Calculated properties

With r2SCAN+SOC, we obtain for rhombohedral La2PtAl3 (#166) a cell volume per atom of 21.2 A^3/atom.
Calculations on rhombohedral ordered Cd0.6Zn0.4Te (#160) with Stillinger-Weber (force field) yield a cell volume per atom of 31.6 A^3/atom.
Calculations on trigonal YAgTe2 (#164) with r²SCAN yield a total (electronic + ionic) dielectric constant of 23.2.
Calculations on Sr4BaS5 (I4/mmm) with PET-OMAD-S (machine-learned potential) yield a lowest q = 0 optical phonon frequency ν_opt (minus sign if imaginary) of 44.52 cm^-1.
Calculations on trigonal CsPbIrH6 (#156) with HSE06+BSE yield an electron–hole binding energy of the lowest direct excitonic state of 0.616 eV and an excitation energy of the lowest-lying bright excitonic state of 2.748 eV.
Calculations on hafnium lead carbide MAX phase (+0.75% biaxial strain in the (0001) plane) with r²SCAN (remark: without LO-TO splitting) yield an ω_max(Γ) of 574 cm^-1.
With rVV10, we obtain for WVS3Te (P3m1) a c13 of 12.09 GPa, a c33 of 56.86 GPa, a c44 of 10.13 GPa, a largest local spin magnetic moment μ_spin of 0.669 μB and a Poisson's ratio (Voigt–Reuss–Hill average) of 0.269.
With HSE, we obtain for tetragonal ordered K0.5Na0.5AlSi (#99) (remark: doubtful: it includes the strain energy of another functional's geometry) a formation energy per atom of -0.10 eV per atom.
With r²SCAN, we obtain for ZrB (Cmcm) a K0 of 173 GPa.
Calculations on tetragonal In3Ga2Al2As7 (#119) with HISS yield a lowest q = 0 optical phonon frequency ν_opt (minus sign if imaginary) of 44.26 cm^-1.
With HSE, we obtain for tetragonal ordered Sn0.5Ge0.25Si0.25 (#115) (at 8 GPa) a theoretical direct band gap of 0.908 eV.
Calculations on tetragonal BaAg3Ge (#107) (on the lattice of BaAg3Pb) with GGA-PBEsol yield a lowest q = 0 optical phonon frequency ν_opt (minus sign if imaginary) of 13.29 cm^-1.
Calculations on orthorhombic Sc2AlN3 (#59) with HSE yield a theoretical band gap Eg of 1.45 eV.
Calculations on monoclinic MgCd2SeSTe (#8) (+1% biaxial strain in the (001) plane) with r²SCAN yield a lowest q = 0 optical phonon frequency ν_opt (minus sign if imaginary) of 48.07 cm^-1.
Calculations on trigonal Ge5SnS5Te (#156) (-1.2% biaxial strain in the (0001) plane) with PBE0-1/3 (remark: doubtful: the k-points may have missed a band edge, or a crossing of bands) yield a theoretical band gap Eg of 1.27 eV.
Calculations on rhombohedral CsNaS (#166) with mBEEF (remark: doubtful) yield a harmonic average of the effective mass of holes over crystal directions of 4.459 m_0.
Calculations on tetragonal LaFe2Si2 (#139) with GGA-PBEsol yield a lowest q = 0 optical phonon frequency ν_opt (minus sign if imaginary) of 145.5 cm^-1.
With r2SCAN+D3(BJ), we obtain for monoclinic ordered Mg0.5Cd0.5Te0.5S0.5 (#6) a relative permittivity εr (electronic contribution, averaged over directions) of 5.457 and a n∞ (orientational average) of 2.336.
Calculations on PbCd3SeTe3 (Pmm2) with HSE yield a cell volume per atom of 36.5 A^3/atom.
Calculations on monoclinic Ba2Sb2O7 (#12) with GGA-PBEsol yield a lowest q = 0 optical phonon frequency ν_opt (minus sign if imaginary) of 53.42 cm^-1, a relative permittivity εr (electronic contribution, averaged over directions) of 3.396 and a n∞ (orientational average) of 1.843.
With r²SCAN, we obtain for cubic Ta2WCo (#225) a mass per unit volume of 15.93 g/cm3, a mean NN distance of 2.735 angstrom, a lattice parameter a of 6.317 angstrom and a ⟨d⟩ from the Co site to its 8 NNs of 2.735 angstrom.
Calculations on In2Al4N3As3 (P3m1) with LDA yield a mean density of states in a window of roughly ±0.4 eV centred on EF of 0.075 states/eV per atom.
With GGA-PBEsol, we obtain for orthorhombic tantalum(V) oxide (#65) (+4.5% shear strain between [001] and [100]) a theoretical direct band gap of 2.609 eV. Experimentally, unstrained Ta2O5 (Amm2) has a band gap of 4.0 eV (powder, diffuse reflectance).
Calculations on tetragonal Nb3Rh2Pt (#123) with GGA-PBEsol (remark: doubtful) yield a free-carrier plasma energy in the c direction of 6.095 eV.
Calculations on trigonal TiMo2S5Se (#156) with rVV10 yield a theoretical band gap Eg of 0.00 eV.
Calculations on trigonal ZrNiZnAl (#164) with HSE yield a theoretical band gap Eg of 0.00 eV.
With r²SCAN, we obtain for monoclinic ordered Ga0.5Al0.5N (#8) (+2.25% uniaxial strain along [100]) a maximum first-shell N–neighbour separation r_max of 1.968 angstrom and a mean transverse normal strain of -0.535 %.
Calculations on tetragonal BaAg2Si2 (#139) with optB88-vdW yield a mean density of states in a window of roughly ±0.2 eV centred on EF of 0.374 states/eV per atom.
With r²SCAN, we obtain for KNaAg2Se2 (P-3m1) a formation energy per atom of -0.77 eV per atom.
Calculations on wurtzite cadmium telluride (+1% biaxial strain in the (11-20) plane) with HSE yield a theoretical direct band gap of 1.441 eV, an E(ε) − E(0) of 1.384 meV atom⁻¹ and a mean in-plane normal stress in the tension-positive convention of 0.629 GPa. When CdTe (P63mc) is measured, the band gap is 1.47 eV (film, UV-Vis absorption).
Calculations on tetragonal Nb3Ru4Ag (#139) (on the lattice of Nb3Ru4Cu) with r²SCAN yield a mean NN distance of 2.635 angstrom and a ⟨d⟩ from the Ag site to its 14 NNs of 2.879 angstrom.
With GGA-PBEsol, we obtain for orthorhombic TaRuIrCo (#47) a cell volume per atom of 13.6 A^3/atom.